Calculated properties

Compound  Symmetry  Method  Mean atomic volume [Å³ per atom]  experiment
Ru<sub>11</sub>ReO<sub>47</sub>Br  P1, No. 1  optB86b-vdW  16.1  -
K<sub>2</sub>Ta<sub>3</sub>Ru<sub>8</sub>In<sub>2</sub>Sn<sub>5</sub>  P-4m2, No. 115  r2SCAN+rVV10  22.6  -
TaMo2B2  P4/mbm  r2SCAN+rVV10  11.7  -
InSbF<sub>6</sub>  R-3, No. 148  r2SCAN+rVV10  15.2  -
Bi<sub>4</sub>Sb<sub>3</sub>Br<sub>21</sub>  R-3, No. 148  r2SCAN+rVV10  34.6  -
wurtzite magnesium sulphide  -  r2SCAN meta-GGA  22.7  MgS (Fm-3m): volume = 17.61 Å³/atom (diffraction)
Ga<sub>16</sub>RhSn<sub>6</sub>SbO<sub>40</sub>  P1, No. 1  r2SCANh  11.8  -
CsAsF6  R-3  r2SCAN meta-GGA  17.1  -
LuWN<sub>3</sub>  C2/c, No. 15  r2SCAN meta-GGA  14.1  -
Ag<sub>8</sub>ZnGa<sub>7</sub>O<sub>16</sub>  R-3m, No. 166  r2SCAN meta-GGA  12.0  -
Sr<sub>2</sub>Mg<sub>3</sub>Se<sub>5</sub>  P2/m, No. 10  r2SCAN+rVV10  27.9  -
InTaO<sub>3</sub>  Fd-3m, No. 227  r2SCAN meta-GGA  14.8  -
holmium(III) telluride  C2/m, No. 12  r2SCAN+D4  34.3  -
LiTi16Ta5C14O9  P31m  r2SCAN meta-GGA  11.0  -
Ta<sub>4</sub>CN<sub>3</sub>  P6<sub>3</sub>/mmc, No. 194  DFT (PBEsol)  10.7  -
RbPtGa4Ge2  P4/mmm  r2SCAN+rVV10  19.9  -